In the lab, unstrained CoFe (Pm-3m) shows a volume of 11.66 Å³/atom (diffraction). According to MEAM (force field), monoclinic CoFe [Cm] (+1.6% uniaxial strain parallel to [100]) has a volume of 12 Å³ per atom.
When Si0.5Ge0.5 (alloy, amorphous) is measured, the optical gap is 1.43 eV (film, hydrogenated a-Si,Ge:H, about 50 at.% Ge, magnetron sputtered, Tauc plot). According to PBE, zinc-blende SiGe [F-43m] has a calculated band gap of 0.6 eV.
At the PBE level, tetragonal Ti₃MoRuCo [P4mm] ((001)-plane biaxial strain: +0.5%) shows a magnetic moment of 0.1 μB per atom.
At the HSE06 level, tetragonal strontium zirconate shows a calculated smallest direct gap of 5.228 eV.
At the r2SCAN level, hexagonal Ti₂SiC [P6̄m2] (remark: doubtful: it includes the strain energy of another functional's geometry) shows a formation energy of -0.6 eV per atom.
According to PBEsol, tetragonal Ir₂Ag₂AlAs [P4mm] has a density of states within about 0.2 eV of the Fermi level of 0.194 states/eV per atom.
According to PBEsol, orthorhombic ordered In₀.₆Al₀.₄Sb [Imm2] has a volume of 32 Å³ per atom.
At the MACE-MPA-0 (machine-learned potential) level, monoclinic Sr₂LaTaAs₄ [C2/m] (remark: without LO-TO splitting) shows a highest zone-center phonon of 176 cm⁻¹.
In the lab, unstrained Lu (P63/mmc) shows a volume of 29.50 Å³/atom (diffraction). According to PBE, hcp lutetium (-0.75% uniaxial strain parallel to [0001]) has a volume of 29 Å³ per atom.
When Sn (I41/amd) is measured, the volume is 27.06 Å³/atom (298 K, diffraction). At the PET-MAD-S 1.6 (machine-learned potential) level, hexagonal Sn (tin) [P6/mmm] shows a volume of 27 Å³ per atom.
At the SevenNet-l3i5 (machine-learned potential) level, orthorhombic TiNiGe₂ [Pmn2₁] ((001) plane strained biaxially by -2.25%, remaining dimensions unchanged) shows an energy relative to the unstrained cell of 16.06 meV/atom and a mean in-plane stress, positive in tension of -8.396 GPa.
According to PBE, W3MoO12 [P4/mmm] (-1% biaxial strain in the (001) plane) has a calculated band gap of 0.2 eV.
According to PBEsol, monoclinic Hg₃ZnSe₂TeS [Pm] ((001)-plane biaxial strain: +1%) has an energy relative to the unstrained cell of 1.283 meV/atom and a mean in-plane stress, positive in tension of 0.776 GPa.
At the PET-OMAD-S (machine-learned potential) level, Ga2Al4As3Sb3 [Cm] shows a volume of 26 Å³ per atom.
At the SevenNet-l3i5+D3(BJ) (machine-learned potential) level, triclinic ordered Si₂.₇₅Ge₀.₂₅N₄ [P1] (-2% uniaxial strain parallel to [001]) shows an energy relative to the unstrained cell of 4.228 meV/atom and a uniaxial stress, positive in tension of -6.350 GPa.
At the PBE+U level, Zn2MnFeF10 [P21/c] shows a volume of 13 Å³ per atom.